## Ba2 Ga1 Si3 in Pmm2
HISS+SOC results
calculated energy gap: 0.00 eV

## Ga2 S2 Te1 in I4_1md, -3% strain applied along the [100] axis
PBEsol results
calculated energy gap: 1.82 eV

## Mo1 Rh1 Ta1 Ti1 in P4mm
HSEsol results
calculated energy gap: 0.00 eV

## Cd1 Cu2 O4 in I4_1/amd
B3LYP+SOC results
calculated energy gap: 2.65 eV

## Cu4 In1 La3 O8 in R-3m
HSE06 results
calculated energy gap: 3.02 eV

## magnesium cyanamide (MgCN2) in R-3m, -1% (0001) biaxial strain
HSE06 results
calculated energy gap: 5.00 eV

## C1 N1 Zr2 in Pnnm
WC results
calculated energy gap: 0.00 eV

## Ag1 Cu1 Hg1 Si1 Te4 in I-4
r2SCAN results
calculated energy gap: 0.18 eV

## Hf1 Nb1 Sn1 in Fmm2
HSE06 results
calculated energy gap: 0.00 eV

## F6 Hg1 Pt1 in R-3
B3LYP+SOC results
calculated energy gap: 3.87 eV

## nickel metaphosphate (NiP2O6) in C2/m
PBEsol+U+SOC results
calculated energy gap: 3.55 eV

## Cr1 Ta1 in Pm-3m
vdW-DF3-opt2 results
calculated energy gap: 0.00 eV

## Ca1 Ge1 Se4 Tl2 in I-42m, in the CaTl2SiSe4 lattice
HSE06 results
calculated energy gap: 1.35 eV

## Au2 Ti5 V1 in P-4m2
HSE06 results
calculated energy gap: 0.00 eV

## chalcopyrite cadmium tin arsenide, +1.6% (110) biaxial strain
HSE06 results
calculated energy gap: 0.18 eV
experimental value: unstrained CdSnAs2 (chalcopyrite, I-42d): band gap = 0.26 eV

## Ag3 Cs3 P2 in R-3m
r2SCAN+D3(BJ)-ATM+SOC results
calculated energy gap: 1.75 eV

## half-Heusler TaFeSb, +0.8% (111) biaxial strain
r2SCAN results
calculated energy gap: 1.06 eV
experimental value: unstrained TaFeSb (F-43m): band gap = 0.53 eV (room-temperature FTIR reflectance)

## diiron silicide (Fe2Si) in P-3m1, -0.5% (0001) biaxial strain
PBEsol+DMFT results
calculated energy gap: 0.00 eV

## double perovskite barium magnesium tungstate
HSE06 results
calculated energy gap: 4.37 eV

## Ge1 Mo1 O2 in R-3m, -2% strain applied along the [11-20] axis
HSE06 results
calculated energy gap: 0.00 eV

## La2 O6 Sn1 Sr1 in R-3, -4.5% strain along the [11-20] axis, no transverse cell relaxation
r2SCAN results
calculated energy gap: 4.63 eV

## Cd1 Li1 Na1 O2 in P3m1
TM results
calculated energy gap: 0.99 eV

## TaIr2Cu in I4/mmm, -0.8% biaxial strain in the (001) plane
HSE06 results
calculated energy gap: 0.00 eV

## BaSrCd2Zn2 in P-3m1, on the lattice of BaSrAg2Zn2
HSE06 results
calculated energy gap: 0.00 eV